Computed values

crystal & symmetry & case & theory & remark & result & measured \\
\hline
Mo$_{2}$CdCaO$_{8}$ & I$\bar{4}$, no. 82 & vanadium substituting for Mo (site 2 of 2), 1 in 4 & PBEsol & - & total magnetization of the cell 1 μB; largest single-site spin moment (m$_{max}$) 0.139 μB & - \\
Al$_{3}$Ga$_{2}$InN$_{6}$ & P3m1, no. 156 & Sn substituting for Ga (Sn$_{\mathrm{Ga}}$) (site 2 of 2), 1 in 6 & PBE & doubtful & substitutional energy 2.78 eV & - \\
BiMnSbTe$_{4}$ & R3m, no. 160 & - & r2SCAN+rVV10 & - & largest single-site spin moment (m$_{max}$) 4.320 μB & - \\
β-cobalt (001) & - & 8.7 Å film & vdW-DF-cx & - & magnetic moment per atom 1.67 μB per atom & - \\
hexagonal cadmium telluride (10$\bar{1}$0) & - & 15.8 Å film & HSE06@PBE & - & calculated E$_{g}$ 1.84 eV & CdTe (wurtzite, P63mc): band gap = 1.53 eV (nanostructure, micro-photoluminescence) \\
stolzite (PWO) & - & (001) slab, 6.1 Å film & PBEsol & - & ionisation energy 7.37 eV & - \\
Al$_{2}$Mg & I4/mmm, no. 139 & neutral Al vacancy (V$_{\mathrm{Al}}$), 27-atom cell & PBEsol & - & density of states within about 0.4 eV of the Fermi energy 0.423 states/eV per atom & - \\
alpha-manganese(II) sulfate & - & - & PBE & - & calculated maximum gap around the Fermi energy 1.521 eV; calculated occupied-unoccupied gap 1.521 eV & - \\
FeB-type TiSi & Pnma & (100) surface, 6.5 Å film & PBEsol & - & density of states within about 0.2 eV of the Fermi energy 0.589 states/eV per atom & - \\
Ag$_{3}$Au (11$\bar{2}$0) & R$\bar{3}$m, no. 166 & 8.6 Å film & PBEsol & doubtful & density of states within about 0.2 eV of the Fermi energy 0.265 states/eV per atom & - \\
Ge$_{9}$SnSi$_{2}$ & Cm, no. 8 & - & PET-OMAD-S (machine-learned potential) & - & E$_{f}$ 0.03 eV atom⁻¹ & - \\
Zn$_{2}$Sc (001) & I4$_{1}$/amd, no. 141 & 17.7 Å film & LDA & doubtful: it includes the strain energy of another functional's geometry & surface energy σ 1.20 J/m2 & - \\
ordered In$_{0.5}$Ga$_{0.5}$Se & R3m, no. 160 & - & PBE+D3 & - & harmonic average of the effective mass of holes over crystal directions 0.118 m_e & - \\
HfO2 & Pca21 & - & AM05 & doubtful: it includes the strain energy of another functional's geometry & E$_{f}$ -3.56 eV atom⁻¹ & HfO2 (phase not stated): formation enthalpy = -1094 kJ/mol \\
A15 AlV$_{3}$ & - & neutral Al vacancy (Vac$_{\mathrm{Al}}$), 32-atom cell & PBE & - & mean radial displacement of the defect's first coordination shell (positive outward) -0.002 Å; maximum change in position of a host atom 0.035 Å & - \\
ordered W$_{0.5}$Mo$_{0.5}$Te$_{0.5}$Se$_{1.5}$ & - & 2D sheet & PBEsol & - & enthalpy of mixing from the two-dimensional end members WMoTe$_{4}$ and WMoSe$_{4}$ of the same structure type 8.497 meV/atom & - \\